DFT results

Formula  Space group  System  Method  Result
AlCsMo₂O₈(0001) slab  P3̄m1, #164  -  band alignment in G0W0 (on r²SCAN's bands)  ionisation energy by G0W0 at the most stable face 7.55 eV; electron affinity by G0W0 at the most stable face 0.72 eV
MgO₆PdTe  P321, #150  -  r2SCAN  volume 10.9 Å³/atom
GdBeGe  P63/mmc  (0001) surface  r2SCAN  surface energy 1.67 J/m2
Al₃GaTe₅  R32, #155  -  r²SCAN+rVV10  magnetic moment 0.00 μB/atom
Ca3SiO5  I4/m  -  r2SCAN  calculated least direct gap 4.82 eV
Mg₂O₆TeZn  Pna2₁, #33  ion: Mn2+, site: Zn  a hybrid's calculation of manganese's light (HSE06 ΔSCF on r²SCAN+U's structure, scaled to measurement)  energy of Mn²⁺'s emission 2.23 eV
C₁₆Ca₄Hg₂KTl  C2/m, #12  -  r²SCAN+rVV10  density 4.45 g/cm³; energy above competing phases 47 meV/atom; cohesive energy 5.86 eV/atom; states at Fermi level 0.24 per eV per atom
CsPt₄  P6₃/mmc, #194  -  r2SCAN  calculated band gap 0.00 eV